Computed values

Ga7Ge5 in Cm by r2SCAN → average Ga-site bond length (first coordination sphere) 2.859 Å
TiMoGe2Si2 in F222 by optB88-vdW → DOS within ~0.2 eV of EF 0.408 states/eV per atom
CeCoNiP2 in P4/nmm by SevenNet-l3i5 (machine-learned potential) → ΔEf -1.1 eV/atom
AuRhO2 in R-3m, +5.4% shear strain between [1-100] and [0001] by TASK → hole effective mass mh* harmonically averaged over directions 1.788 m_0, median of the energy distribution of optical transitions 3.897 eV
AuSnSb in C2 by HSE06 (remark: doubtful: it includes the strain energy of another functional's geometry) → ΔEf -0.1 eV/atom
Ti2FeIr2PdZnGa in I212121, +2.4% uniaxial strain along [100], other dimensions held by vdW-DF2 → DOS within ~0.4 eV of EF 0.398 states/eV per atom, spin polarisation in the vicinity of the Fermi level 13.46 %, largest local spin magnetic moment μ_spin 0.408 μ_B
Y2TaN3O in Immm by LAK → computed Eg (direct) 0.873 eV
Ti3Ru3IrPt2Sn3 in Imm2, +2.25% uniaxial strain along [100] by HSEsol → volume per atom 15 Å³ per atom
Ba3Ge2Si2 in Immm by PET-OMat-S (machine-learned potential) → softest optical mode frequency at q = 0 (negative if unstable) 30.71 cm^-1
La3Pt2CuIn3 in P-62m by PBEsol → softest optical mode frequency at q = 0 (negative if unstable) 72.08 cm^-1
YGaO3 in P4mm by HSE06+D3 → electron effective mass m* 0.36 m_0
ScHOSe in P21/m by EV93 → mean electronic dielectric constant ε∞ 6.657, orientationally averaged refractive index in the long-wavelength limit 2.580
thoreaulite (Ta2SnO6) by PET-OMAD-S (machine-learned potential) → volume per atom 13 Å³ per atom; vs experiment: Ta2SnO6 (Cc): volume 12.85 Å³/atom (diffraction)
CsRb3Pb2Sb4 in Amm2 by r2SCAN → volume per atom 44 Å³ per atom
MgAl in C2/m by RPA@r²SCAN → ΔEf 0.0 eV/atom
ZnSe in P63/mmc by PBEsol → volume per atom 18 Å³ per atom; vs experiment: ZnSe (F-43m): volume 22.76 Å³/atom (diffraction)